PBEsol run on CuFe2Ru9 (space group P4/mmm, No. 123), (001) plane strained biaxially by +1.5% finished: density of states within about 0.4 eV of the Fermi level = 1.191 states/eV per atom, spin polarisation near the Fermi level = -3.52 %, largest spin moment on one atom = 1.223 μB, energy relative to the unstrained cell = 7.112 meV/atom, mean in-plane stress, positive in tension = 6.055 GPa
HSE06 run on AsBiSe (space group Pnma, No. 62) finished: density of states within about 0.4 eV of the Fermi level = 0.043 states/eV per atom
MS1 run on W3VO8 (space group Pm), on the lattice of Ti3VO8 finished: density of states within about 0.4 eV of the Fermi level = 0.433 states/eV per atom, spin polarisation near the Fermi level = 4.21 %, largest spin moment on one atom = 1.689 μB
revTPSS run on S7TeW3Zr (space group P3m1, No. 156), under 4 GPa pressure (remark: doubtful: the average over energy may be far from the value at the Fermi level itself, and can even change the other way) finished: density of states within about 0.4 eV of the Fermi level = 0.156 states/eV per atom
r2SCAN+D3(BJ) run on NbSe8Sn2Ti (space group P3m1, No. 156), (0001) plane strained biaxially by -1% finished: density of states within about 0.4 eV of the Fermi level = 0.269 states/eV per atom, energy relative to the unstrained cell = 2.218 meV/atom, mean in-plane stress, positive in tension = -1.520 GPa
HSE06 run on Al4NP2Sb (space group Ima2, No. 46) finished: density of states within about 0.4 eV of the Fermi level = 0.144 states/eV per atom
MS-B86bl run on CoNiSe8V4 (space group P-1, No. 2) finished: density of states within about 0.4 eV of the Fermi level = 0.681 states/eV per atom
SOGGA run on CoGa3 (space group P42/mnm) finished: density of states within about 0.4 eV of the Fermi level = 0.334 states/eV per atom
HSE06 run on SbSe3Sn2Te (space group C2, No. 5) finished: density of states within about 0.4 eV of the Fermi level = 0.283 states/eV per atom
SCAN run on AsCaRh (space group P213, No. 198), under 6 GPa pressure finished: density of states within about 0.4 eV of the Fermi level = 0.295 states/eV per atom
r²SCAN run on Al8CoPt2Ru5 (space group I4/mmm, No. 139), (100) plane strained biaxially by +2% finished: density of states within about 0.4 eV of the Fermi level = 0.459 states/eV per atom, energy relative to the unstrained cell = 13.32 meV/atom, mean in-plane stress, positive in tension = 7.732 GPa
r2SCAN-L run on sigma-Ta2Al (space group P42/mnm) finished: density of states within about 0.4 eV of the Fermi level = 0.619 states/eV per atom
PBEsol run on Cr2GeSiV12 (space group Fm-3, No. 202) finished: density of states within about 0.4 eV of the Fermi level = 0.973 states/eV per atom
LDA run on AsBaMoO6 (space group P-31c, No. 163) finished: density of states within about 0.4 eV of the Fermi level = 0.226 states/eV per atom, largest spin moment on one atom = 0.000 μB
HSE06+D3(BJ) run on selenium (Se) (space group Cmme, No. 67), under 6 GPa pressure finished: density of states within about 0.4 eV of the Fermi level = 0.433 states/eV per atom
rev-vdW-DF2 run on ordered PdTe0.5Se1.5 (space group Pc, No. 7), ε_biax = +1.5% in the (010) plane, all other strains zero finished: density of states within about 0.4 eV of the Fermi level = 0.585 states/eV per atom, energy relative to the unstrained cell = 4.648 meV/atom, mean in-plane stress, positive in tension = 2.397 GPa
PBEsol run on Mn3O2Sb2Sr2 (space group I4/mmm, No. 139), AFM stacking of FM (100) layers finished: density of states within about 0.4 eV of the Fermi level = 0.445 states/eV per atom, largest spin moment on one atom = 3.949 μB, energy relative to the ferromagnetic start = -109.2 meV per Mn atom [expt.: Mn3O2Sb2Sr2 (I4/mmm): ordered moment = 3.4 μB (for Mn, 4 K, neutron powder diffraction)]
N12 run on Co2Cu3Ni6Ru4 (space group C2/m, No. 12), -2.25% [010] uniaxial strain finished: density of states within about 0.4 eV of the Fermi level = 1.241 states/eV per atom, spin polarisation near the Fermi level = -6.31 %, largest spin moment on one atom = 0.584 μB
PBEsol+SOC run on Fe2InSi (space group P4/mmm, No. 123), ferromagnetic finished: density of states within about 0.4 eV of the Fermi level = 0.976 states/eV per atom, largest spin moment on one atom = 0.744 μB, largest orbital moment on one atom, in size = 0.040 μB
SOGGA run on FeNi6Sn (space group P4/mmm, No. 123) finished: density of states within about 0.4 eV of the Fermi level = 0.819 states/eV per atom, spin polarisation near the Fermi level = -31.26 %, largest spin moment on one atom = 2.895 μB
PBEsol run on MnGaSn (space group I4/mmm), no spin finished: density of states within about 0.4 eV of the Fermi level = 1.111 states/eV per atom, energy relative to the ferromagnetic start = 231.4 meV per Mn atom
LDA run on ordered TiS1.25Te0.75 (space group P3m1, No. 156) finished: density of states within about 0.4 eV of the Fermi level = 0.485 states/eV per atom
PBEsol run on EuNi4Sb2 (space group I4/mcm) finished: density of states within about 0.4 eV of the Fermi level = 1.590 states/eV per atom, spin polarisation near the Fermi level = 60.36 %, shear modulus (Hill average) = 36.58 GPa, Young's modulus (Hill average) = 100.4 GPa, largest spin moment on one atom = 6.734 μB, energy relative to the R-3m structure = -28.16 meV/atom
MS0 run on C6CrSi4W (space group P3m1, No. 156) finished: density of states within about 0.4 eV of the Fermi level = 0.190 states/eV per atom, spin polarisation near the Fermi level = 12.53 %, largest spin moment on one atom = 2.117 μB
PBEsol run on AlRe8Ti3 (space group P3m1, No. 156) finished: density of states within about 0.4 eV of the Fermi level = 0.811 states/eV per atom
PBEsol run on GaIn3Mg12Zn2 (space group P-6, No. 174) finished: density of states within about 0.4 eV of the Fermi level = 0.391 states/eV per atom
PBEsol run on Cr3Hf2Ta3C8 (space group P2/m) finished: density of states within about 0.4 eV of the Fermi level = 0.490 states/eV per atom, spin polarisation near the Fermi level = 31.49 %, largest spin moment on one atom = 1.644 μB
r²SCAN run on CrHf3N6Ta2 (space group C2/m, No. 12), using the Ta2W3CrN6 cell parameters finished: density of states within about 0.4 eV of the Fermi level = 0.323 states/eV per atom
r²SCAN run on Ag2HgGeS2Te2 (space group Fmm2) finished: density of states within about 0.4 eV of the Fermi level = 0.100 states/eV per atom
SOGGA11 run on Ba2CoMg4Pt (space group Pm, No. 6) finished: density of states within about 0.4 eV of the Fermi level = 0.878 states/eV per atom, spin polarisation near the Fermi level = -27.40 %, largest spin moment on one atom = 0.848 μB
LAK run on C3GePb8 (space group P3m1, No. 156) finished: density of states within about 0.4 eV of the Fermi level = 0.395 states/eV per atom
v2-sregTM run on FePd4Ta (space group Cmmm, No. 65) finished: density of states within about 0.4 eV of the Fermi level = 0.612 states/eV per atom, largest spin moment on one atom = 2.395 μB